Calculated properties

Rb₂Nb₆VCl₁₈ (space group R3̄) by HSE06 hybrid DFT -> computed smallest direct band-gap energy Eg,dir 1.56 eV
MgNiGa₄O₈ (space group R3m) by HSE06 hybrid DFT -> computed smallest direct band-gap energy Eg,dir 3.28 eV
Ga2SbSe4 (space group P4/nnc) by HSE06 hybrid DFT -> computed smallest direct band-gap energy Eg,dir 2.48 eV, computed SOC-corrected band gap 2.34 eV, computed direct band gap with SOC 2.42 eV
CuGaF6 (space group R-3) by HSE06 hybrid DFT -> computed smallest direct band-gap energy Eg,dir 3.90 eV
K2PbCu2Br6 (space group C2/m) by r2SCAN+rVV10 -> computed smallest direct band-gap energy Eg,dir 2.03 eV, computed SOC-corrected band gap 1.75 eV
Ca₂InRhO₆ (space group P2₁/c) by HSE06 hybrid DFT -> computed smallest direct band-gap energy Eg,dir 1.41 eV
ZnFeSi₂O₆ (space group C2/c) by HSE06 hybrid DFT -> computed smallest direct band-gap energy Eg,dir 3.20 eV
indium sulphide (space group C2/m) by HSE06 hybrid DFT -> computed smallest direct band-gap energy Eg,dir 1.45 eV, computed SOC-corrected band gap 1.44 eV [measured: In2S3 (I41/amd): band gap 2.12 eV (powder, optical characterisation); In2S3 (β, I41/amd): smallest direct gap 2.03 eV (300 K, optical)]
Ba₃Al₂N₄ (space group Pnna) by HSE06 hybrid DFT -> computed smallest direct band-gap energy Eg,dir 2.69 eV, computed SOC-corrected band gap 2.59 eV
Sb₄(P₂Se₆)₃ (space group P2₁/c) by r2SCAN+rVV10 -> computed smallest direct band-gap energy Eg,dir 1.67 eV, computed SOC-corrected band gap 1.61 eV
Bi₂O₂BrCl (space group P4mm) by r2SCAN+rVV10 -> computed smallest direct band-gap energy Eg,dir 3.05 eV, computed SOC-corrected band gap 2.35 eV
CsHfCl5 (space group Immm) by HSE06 hybrid DFT -> computed smallest direct band-gap energy Eg,dir 4.77 eV, computed SOC-corrected band gap 4.49 eV, computed direct band gap with SOC 4.66 eV
Li₃CuF₇ (space group Cm) by r2SCAN meta-GGA -> computed smallest direct band-gap energy Eg,dir 0.44 eV
C₁₁H₁₇NO₄ (space group Cc) by HSE06 hybrid DFT -> computed smallest direct band-gap energy Eg,dir 6.29 eV, computed SOC-corrected band gap 6.29 eV
Hf3Au4Sn4 (space group I-42m) by HSE06 hybrid DFT -> computed smallest direct band-gap energy Eg,dir 1.28 eV, computed SOC-corrected band gap 0.60 eV, computed direct band gap with SOC 1.18 eV
SrOsO5 (space group Cc) by HSE06 hybrid DFT -> computed smallest direct band-gap energy Eg,dir 3.01 eV, computed SOC-corrected band gap 2.76 eV, computed direct band gap with SOC 2.88 eV